Calculated properties

According to PBE+D3, Sb2Se2Te (R-3m, #166) has a computed direct gap E_g,dir of 0.207 eV.
At the PBE level, ordered PbS0.5Se0.5 (R-3m, #166) (biaxially strained by -1.2% in the (10-10) plane) shows a c-axis lattice parameter of 20.90 Å, a ρ of 7.746 g/cm³, an average nearest-neighbor distance of 3.018 Å, a distance from selenium to the closest atom in its first coordination shell of 3.079 Å, a distance from Se to its farthest first-shell neighbor of 3.088 Å and a (10-10) out-of-plane strain of 1.052 %.
At the revPBE level, ordered BaHf0.5Zr0.5O3 (Fm-3m, #225) (remark: doubtful: it includes the strain energy of another functional's geometry) shows an enthalpy of formation of -3.11 eV/atom.
According to MACE-MPA-0 (machine-learned potential), CdZnSnO4 (Imma, #74) (under uniaxial strain of -4.5% in the [100] direction) has an energy relative to the unstrained structure of 9.298 meV atom⁻¹ and a uniaxial tensile stress (negative in compression) of -5.004 GPa.
According to PBE, PbSnSe2 (R-3m) has a lattice parameter along the a axis of 4.336 Å, a c-axis lattice parameter of 21.26 Å, a ρ of 6.962 g/cm³ and an average nearest-neighbor distance of 3.051 Å.
At the LAK level, Mg2AsCl (R3m, #160) (biaxially strained by +1.5% in the (0001) plane) shows a computed direct gap E_g,dir of 0.446 eV.
At the LDA level, Zr2PO (R-3m) (at 7.5 GPa) shows a cell volume per atom of 13.9 Å^3/atom.
According to PBEsol+D3(BJ)-ATM, KLaHf2O6 (P4/mmm, #123) (1.5 GPa) has a cell volume per atom of 13.4 Å^3/atom.
According to PET-OMat-S (machine-learned potential), VC (Fm-3m, #225) (in the TaC lattice) (remark: without LO-TO splitting) has a top zone-centre optical mode of 310 cm^-1.
At the PET-OMat-S (machine-learned potential) level, La3Fe2AlO9 (Cmmm, #65) shows a softest optical mode frequency at q = 0 (negative if unstable) of -111.3 cm^-1.
At the GW (G0W0 from PBE) level, CaB2SnO6 (R-3) shows a computed direct gap E_g,dir of 6.278 eV.
According to HSE06@PBE, ZnGaAlO4 (Imma, #74) (biaxially strained by +1% in the (001) plane) has a computed electronic band gap of 4.96 eV.
According to WC, TiWAl2 (Cmmm) (remark: doubtful: it includes the strain energy of another functional's geometry) has an enthalpy of formation of -0.21 eV/atom.
According to PBE0@PBE, 3R-WS2 (R3m, #160) has a computed electronic band gap of 2.14 eV. In the lab, it shows an optical gap of 2.07 eV (3R).
According to r2SCAN, Ba2SrTi3O9 (Pmm2, #25) has an enthalpy of formation of -3.42 eV/atom.
According to GW (G0W0 from PBE), rock-salt SrSe (Fm-3m, #225) (under uniaxial strain of -2.4% in the [001] direction) has a computed electronic band gap of 3.35 eV. In the lab, unstrained SrSe (Fm-3m) shows a band gap of 3.81 eV (single crystal, optical spectra).
According to rVV10, CaSn2ZnO4 (P4mm, #99) (2 GPa) has a cell volume per atom of 15.2 Å^3/atom.
At the SevenNet-0 (machine-learned potential) level, Zn3S2Te (P3m1, #156) shows a softest optical mode frequency at q = 0 (negative if unstable) of 47.18 cm^-1.
At the PET-OMat-S (machine-learned potential) level, AuTe2I (Pmma, #51) (biaxially strained by +1.2% in the (001) plane) shows a cell volume per atom of 32.6 Å^3/atom. As measured, unstrained AuTe2I (Pmma) has a volume of 30.24 Å³/atom (diffraction).
According to r²SCAN+rVV10, PbHgSe2 (P-6m2, #187) has a cell volume per atom of 35.7 Å^3/atom.
According to MACE-MPA-0 (machine-learned potential), Ba2Ge3 (Imm2) has a cell volume per atom of 32.7 Å^3/atom.
According to PBE+D3(BJ), 1T-NbTe2 (P-3m1, #164) has a ρ of 7.693 g/cm³, an average nearest-neighbor distance of 2.788 Å, a lattice parameter along the a axis of 3.632 Å, a c-axis lattice parameter of 6.577 Å and a mean bond length between the Nb site and its 6 nearest neighbours of 2.788 Å. Experiment gives NbTe2 (P-3m1) a = 3.66 Å (nanostructure). Experiment gives NbTe2 (monoclinic, distorted octahedral, C2/m) a density of 7.37 g/cm³.
According to PBE, Co4Zr4Si7 (I4/mmm, #139) has a lattice parameter along the a axis of 12.94 Å and a c-axis lattice parameter of 5.079 Å. As measured, it has a = 12.935, c = 5.09 Å (Co4Zr4Ge7 type).
According to PBE, α-cristobalite SiO2 (P43212, #96) (under uniaxial strain of +2% in the [110] direction) has an energy relative to the unstrained structure of 0.832 meV atom⁻¹ and a uniaxial tensile stress (negative in compression) of 1.141 GPa.
At the PBE level, HfVO4 (I-4m2) (-1% biaxial strain in the (001) plane) shows a cell volume per atom of 12.5 Å^3/atom.
At the PBE+D3 level, HgZnSnS4 (I-4) (-3% uniaxial strain along [110]) shows a computed electronic band gap of 1.36 eV.
At the PBE level, ScZrVMn (Pmmm) (+4.5% shear strain between [100] and [010]) (remark: not the ground state) shows an average DOS within approximately ±0.2 eV of the Fermi level of 1.248 states/eV per atom, a mean Fermi speed of 2.303 10⁵ m/s, a spin polarisation near the Fermi level of -50.65 %, a largest single-site spin moment (m_max) of 2.698 Bohr magnetons, an energy relative to the unstrained structure of 4.351 meV atom⁻¹ and a shear stress τ of 1.829 GPa.
At the PET-OMAD-S (machine-learned potential) level, SnSi5 (P3m1, #156) shows an enthalpy of formation of 0.10 eV/atom.
According to r2SCAN, Sc2O3 (R-3c) (-3% uniaxial strain along [1-100], other dimensions held) (remark: without LO-TO splitting) has a top zone-centre optical mode of 678 cm^-1. In experiments on unstrained Sc2O3 (Ia-3), the highest zone-centre phonon is 669 cm⁻¹ (powder, Raman).
According to PBEsol, rutile TiO2 (P42/mnm) (-1.5% biaxial strain in the (001) plane) (remark: without LO-TO splitting) has a top zone-centre optical mode of 823 cm^-1. In experiments on unstrained TiO2 (rutile, P42/mnm), the highest zone-centre phonon is 826 cm⁻¹ (Raman).
According to PBE+D3(BJ), SnGeGaSb3Te8 (Pm, #6) (under uniaxial strain of -2.4% in the [010] direction) has a computed electronic band gap of 0.00 eV.
At the PBEsol level, Al4HfZrC5 (R3m, #160) (biaxially strained by -1.2% in the (0001) plane) shows an average DOS within approximately ±0.4 eV of the Fermi level of 0.156 states/eV per atom, an energy relative to the unstrained structure of 5.197 meV atom⁻¹ and an average in-plane normal stress (+ tensile, − compressive) of -6.009 GPa.